F6HgLi2Mg (R3) by SCAN+rVV10 => volume 10.7 Å³ per atom
Cs2O8PbS2 (R-3m) by DFT (LDA) => volume 15.7 Å³ per atom
N (P6_3/mmc) by DFT (LDA) => volume 17.9 Å³ per atom
Al2GaIn2N5 (I-4m2) by DFT-r2SCAN => volume 12.5 Å³ per atom
AgCl3Na2 (Immm), -2% biaxial strain in the (001) plane by PBEsol+D3(BJ) => volume 19.8 Å³ per atom
CrNbRuTa (P4mm) by DFT-r2SCAN => volume 15.2 Å³ per atom
AlGaSTe (P3m1), -1.6% biaxial strain in the (0001) plane by DFT (LDA) => volume 24.5 Å³ per atom
Ag2Si2Y (I4/mmm) by DFT-r2SCAN => volume 18.4 Å³ per atom
HfRh (Pm-3m) by DFT-r2SCAN => volume 17.3 Å³ per atom; vs observed: volume = 16.80 Å³/atom (diffraction)
IrSnTe4 (P-1) by DFT (LDA) => volume 26.7 Å³ per atom
Mg2PbS2Se2Sn (Cm), +1% uniaxial strain along [001] by DFT-r2SCAN => volume 23.3 Å³ per atom
GaInP2 (P3m1), -0.75% uniaxial strain along [1-100] by DFT-PBEsol => volume 22.6 Å³ per atom
CaTi2O5 (Pmmn) by WC => volume 12.6 Å³ per atom
Ag3KSe4Zr (P-43m) by PET-OMat-S (machine-learned potential) => volume 31.0 Å³ per atom
rhombohedral GaLaO3 by DFT-PBEsol => volume 11.7 Å³ per atom; vs observed: volume = 11.91 Å³/atom (diffraction)
CsF6Nb (R-3m) by SCAN+rVV10 => volume 17.8 Å³ per atom; vs observed: CsF6Nb (R-3): volume = 18.22 Å³/atom (diffraction)
CoLuSi (P4/nmm) by SOGGA => volume 15.8 Å³ per atom
CsZnAlF6 (P312) by AM05 => volume 17.2 Å³ per atom
Cs4CuKO2Se (P4/mmm) by MACE-MPA-0+D3(BJ) (machine-learned potential) => volume 33.9 Å³ per atom
Sb2Zn (Pna2_1) by DFT-HSE06 => volume 31.5 Å³ per atom
BrCCuO (Pmn2_1) by PET-OMAD-S+D3(BJ) (machine-learned potential) => volume 18.4 Å³ per atom
Ge3I4SiTe4 (P1) by PET-MAD-S 1.6+D3(BJ) (machine-learned potential) => volume 36.3 Å³ per atom
Al3GaIn2P6 (P1) by DFT-PBEsol => volume 21.9 Å³ per atom
AcAg2BS4 (I222), -1.2% uniaxial strain along [100] by DFT-PBEsol => volume 19.3 Å³ per atom